Computed values

[DFT (PBE)] CsCu2Cl3 (cesium copper chloride) in Cmcm: atomic volume = 29 Å3/atom [experimental value: volume 26.35 Å³/atom (diffraction)]
[PBE+D4] KLiSe (potassium lithium selenide) in P4/nmm, uniaxially strained by +1.6% along [100]: atomic volume = 24 Å3/atom [experimental value: unstrained KLiSe (P4/nmm): volume 24.62 Å³/atom (diffraction)]
[rSCAN] B2 AlCo: atomic volume = 11 Å3/atom
[GFN1-xTB (tight binding)] HfSi5C6 in P3m1: atomic volume = 12 Å3/atom
[PW91] CuPdNiGa intermetallic in F-43m: atomic volume = 13 Å3/atom
[MEAM (force field)] Fe5Ni in C2/m, +1.2% uniaxial strain along [010]: atomic volume = 12 Å3/atom
[MACE-MPA-0 (machine-learned potential)] KMgYN2 (potassium magnesium yttrium nitride) in P-4m2, at 1 gigapascals: atomic volume = 21 Å3/atom
[DFT (PBEsol)] rhombohedral GdOF: atomic volume = 14 Å3/atom
[r²SCAN+rVV10] AcH2 (actinium hydride) in Fm-3m, uniaxially strained by -2.25% along [111]: atomic volume = 17 Å3/atom
[DFT (PBE)] GaAl2 in P-3m1, -1.5% uniaxial strain along [0001]: atomic volume = 17 Å3/atom
[PET-MAD-S 1.6 (machine-learned potential)] Na2SrSnS4 (sodium strontium tin sulfide) in I-42m: atomic volume = 25 Å3/atom [experimental value: Na2SrSnS4 (R3c): volume 24.32 Å³/atom (296 K, diffraction)]
[rigid-ion Morse (force field)] ordered Sn0.5Ge0.5O2 in Pmn21: atomic volume = 11 Å3/atom
[PET-OMat-S (machine-learned potential)] SmS (samarium sulfide) in Fm-3m, uniaxially strained by -2% along [110]: atomic volume = 23 Å3/atom [experimental value: unstrained SmS (Fm-3m): volume 23.15 Å³/atom (diffraction)]
[DFT (LDA)] ReMoS2Se2 in P3m1: atomic volume = 18 Å3/atom
[CHGNet 0.3.0 (machine-learned potential)] Ba3ZrTi2O9 (barium zirconium titanium oxide) in P4mm, -1.2% (001) biaxial strain: atomic volume = 14 Å3/atom
[PBE+D3] NaBiS2 in R-3m, at 1.5 GPa: atomic volume = 23 Å3/atom
[DFT (LDA)] Ge5C3 in P-43m: atomic volume = 14 Å3/atom
[SevenNet-l3i5+D3(BJ) (machine-learned potential)] InGa3O6 in R3: atomic volume = 11 Å3/atom
[DFT (r2SCAN)] ordered Ta0.5Nb0.5N in P-6m2: atomic volume = 11 Å3/atom
[DFT (PBEsol)] FeMnSSe in R3m, +2.4% biaxial strain in the (10-10) plane: atomic volume = 15 Å3/atom
[DFT (PBE)] ordered Ta0.25Nb0.75 in Fm-3m: atomic volume = 18 Å3/atom
[PET-OMat-S (machine-learned potential)] α-quartz BeF2 in P3121: atomic volume = 12 Å3/atom [experimental value: volume 11.21 Å³/atom (100 K, diffraction)]
[DFT (PBE)] ScAgO2 (scandium silver oxide) in P63/mmc: atomic volume = 14 Å3/atom
[rev-vdW-DF2] AlB2-type ScB2 in P6/mmm: atomic volume = 10 Å3/atom [experimental value: volume 10.08 Å³/atom (diffraction)]
[DFT (LDA)] diamond-cubic Ge: atomic volume = 22 Å3/atom [experimental value: volume 22.63 Å³/atom (diffraction)]
[GFN1-xTB (tight binding)] Bi2Se3 (bismuth selenide) in R-3m: atomic volume = 25 Å3/atom [experimental value: volume 28.38 Å³/atom (diffraction)]
[PW91] AsGaAlSb3 in Imm2: atomic volume = 31 Å3/atom
[DFT (r2SCAN)] GaB3P4 in Cm: atomic volume = 14 Å3/atom
[Stillinger-Weber (force field)] ordered ZnS0.5Se0.5 in R3m: atomic volume = 21 Å3/atom
[DFT (PBE)] TaAg intermetallic in Cmmm: atomic volume = 18 Å3/atom
[DFT (r2SCAN)] MoV3O8 (molybdenum vanadium oxide) in Cm: atomic volume = 11 Å3/atom
[DFT (LDA)] V3PdCu3In intermetallic in P4mm: atomic volume = 13 Å3/atom